Calculated properties

## CsGaF4 in I-4m2, no. 119
PBEsol results
bulk modulus: 16 GPa

## cassiterite (SnO2), under uniaxial strain of +1.5% in the [001] direction
PBE results
lattice constant a: 4.806 Å
lattice constant c: 3.291 Å
density: 6.585 g/cm³
mean distance to the nearest neighbour: 2.086 Å
shortest distance from O to its first shell of neighbours: 2.086 Å
longest distance from O to its first shell of neighbours: 2.105 Å
expt.: unstrained SnO2 (P42/mnm): a = 4.728, c = 3.18 Å (powder, X-ray diffraction), density = 6.95 g/cm³ (298 K)

## Sc2YAlO6 in P-6m2, no. 187, 16 GPa
SevenNet-l3i5 (machine-learned potential) results
volume: 12 Å³/atom

## Sn5Si2C in P3m1, no. 156
PBE+SOC results
computed band gap: 0.0 eV

## AuBiSe2 in P3m1, no. 156, 4 GPa
PBEsol results
volume: 26 Å³/atom

## Mg3Zn2CdS3Se3 in P31m, no. 157, under uniaxial strain of +2.4% in the [0001] direction
PBEsol results
mean transverse strain: -0.672 %

## Cr3Si-type Nb3Os, under uniaxial strain of +1% in the [001] direction
PBE results
volume: 17 Å³/atom
expt.: unstrained Nb3Os (Pm-3n): volume = 16.93 Å³/atom (diffraction)

## Zr2TiMoSe8 in P2/m, no. 10, -4.5% axial strain along [010] at fixed cross-section
vdW-DF-cx results
remark: doubtful: the average over energy may be far from the value at the Fermi level itself, and can even change the other way
density of states within about 0.4 eV of the Fermi level: 0.460 states/eV per atom